(110)-oriented delta′-dititanium nitride surface (I41/amd), film thickness 7.3 Å by PBEsol → density of states N(E) averaged over approximately EF ± 0.2 eV 0.888 states/eV per atom
CaMgC4 (Cm) by PBEsol+D3 → hole conductivity effective mass (directional harmonic mean) 4.664 mₑ
Pb3Sn2Se2S3 (C2/m) by LDA → average volume per atom 24.9 A^3/atom
GaAl2As3 (P3m1), neutral Ga antisite on the Al site (Ga_{Al}) (site 3 of 4), 36-atom simulation cell, with respect to the elemental phases by PBE (remark: doubtful) → formation enthalpy 0.31 eV
BiSb3Te6 (Pm), nanosheet, number of layers: 2 by PBE+D3(BJ) → energy of cleavage 0.45 J/m²
(001)-oriented rocksalt cesium chloride surface, film thickness 3.5 Å by PBE → E_vac − E_CBM 1.23 eV
(11-20)-oriented wurtzite cadmium oxide surface, film thickness 7.3 Å by BLYP → E_vac − E_VBM 5.72 eV
MgIn3 (Pm-3m), (111) surface, 10.7 Å film by PBE (remark: doubtful) → density of states N(E) averaged over approximately EF ± 0.2 eV 0.345 states/eV per atom
Ga5PAs4 (R3m) by LDA (remark: doubtful: it includes the strain energy of another functional's geometry) → enthalpy of formation -0.32 eV per atom
Si2GeSn (P-4m2), neutral Ge antisite on the Sn site (Ge_{Sn}), 32-atom simulation cell, with respect to the elemental phases by PBE → formation enthalpy -0.26 eV
Sn3Si5 (P-43m) by PET-OMAD-S (machine-learned potential) → Hill-averaged shear modulus GH 30.99 GPa, Hill Young's modulus EH 80.04 GPa, highest zone-center phonon frequency of the computed cell 418.1 1/cm, mixing energy relative to Si and Sn in the Fd-3m structure 132.1 meV/atom
rhombohedral germanium selenide, nanosheet, 1-layer-thick film by rev-vdW-DF2 → average nearest-neighbor distance ⟨dNN⟩ 2.547 Å, thickness excluding van der Waals radii 1.442 Å, unit-cell parameter a 3.637 Å
(11-20)-oriented InAlSb2 surface (R3m), film thickness 4.5 Å by PBEsol → average nearest-neighbor distance ⟨dNN⟩ 2.674 Å, separation of the film's two opposite outermost atomic planes 3.038 Å, minimum interatomic distance 2.628 Å
In2GaAlSb2As2 (Pmm2) by PBEsol → average volume per atom 28.5 A^3/atom
MoN (molybdenum mononitride) (P3m1), neutral O in an interstitial position (O_{i}), N-rich environment, 36 atoms per supercell by r²SCAN+rVV10 (remark: doubtful: it includes the strain energy of another functional's geometry) → formation enthalpy 1.52 eV
delafossite AgInO2 (R-3m), neutral Ag vacancy, 28-atom cell, from the pure elements by PBE+D4 (remark: doubtful: it includes the strain energy of another functional's geometry) → formation enthalpy 1.66 eV
stishovite (SiO2) (P42/mnm), (001) surface, 4.0 Å film by PBE → E_vac − E_CBM 4.77 eV; vs measured: SiO2 (phase not stated): electron affinity = 0.9 eV
La2NCl3 (Ibam), neutral Cl antisite on the N site (Cl_{N}), 24-atom supercell by PBEsol+D3 → calculated largest Eg near the Fermi energy 2.823 eV, calculated occupied-unoccupied gap 0.120 eV
TaSi2 (tantalum disilicide) (Fddd), (001) face, film thickness 6.5 Å by PET-OMAD-S (machine-learned potential) → surface energy σ 2.27 J/m²
alpha-MgPd3 (I4/mmm), Cd-for-Pd substitution (Cd_{Pd}) (site 1 of 3), x_Cd = 16.7% by r²SCAN → unit-cell parameter a 4.235 Å, c-axis lattice parameter 14.10 Å, ⟨dNN⟩ (dopant site, 12-fold coordination) 2.838 Å
TiVO4 (Cmmm), (010) surface, 13.0 Å film by LDA (remark: doubtful: it includes the strain energy of another functional's geometry) → surface energy σ 0.76 J/m²
(010)-oriented SnGeSi4 surface (Imm2), slab thickness 6.0 Å, H-passivated by PBEsol → E_vac − E_CBM 3.26 eV
LiFeO2 (R-3m), (11-20) surface, 8.4 Å film by PBEsol → average nearest-neighbor distance ⟨dNN⟩ 1.909 Å, separation of the film's two opposite outermost atomic planes 6.905 Å, minimum interatomic distance 1.859 Å
B9GeAl2Sb12 (P3m1), intermediate pair by PBEsol (remark: doubtful: the cells may differ in a second way, such as a distortion that only some of them made, so their differences needn't come from the stated change) → unit-cell parameter a 7.531 Å, c-axis lattice parameter 19.50 Å, shortest Ge–Ge distance 5.697 Å
Sc3In2N5 (R-3m) by LDA → incompressibility 214 GPa
TaMoS2Se2 (P3m1), P-for-S substitution (P_{S}) (next to 3 Ta), 1 out of 8 by SevenNet-l3i5 (machine-learned potential) (remark: doubtful: it includes the strain energy of another functional's geometry) → substitution energy 1.29 eV
(0001)-oriented hexagonal sodium phosphide surface, film thickness 8.8 Å by PBE → E_vac − E_CBM 2.18 eV
L12 TiPt3 (Pm-3m), (111) surface, 11.3 Å film by r²SCAN → work function Φ 5.27 eV; vs measured: work function = 5.02 eV (single crystal, (111) face, ultraviolet photoelectron spectroscopy)
NiCu2Al (R-3m) by PBEsol → average volume per atom 11.9 A^3/atom
(010)-oriented YSc2In2N5 surface (Immm), film thickness 7.0 Å by PBE (remark: doubtful: it includes the strain energy of another functional's geometry) → surface energy σ 0.82 J/m²
(010)-oriented TiGeO4 surface (Cmmm), film thickness 6.5 Å by PBE → calculated band gap 1.79 eV
γ-gallium selenide (R3m) by r²SCAN+D3(BJ) → calculated largest Eg near the Fermi energy 1.286 eV, calculated occupied-unoccupied gap 1.286 eV; vs measured: band gap = 2.0 eV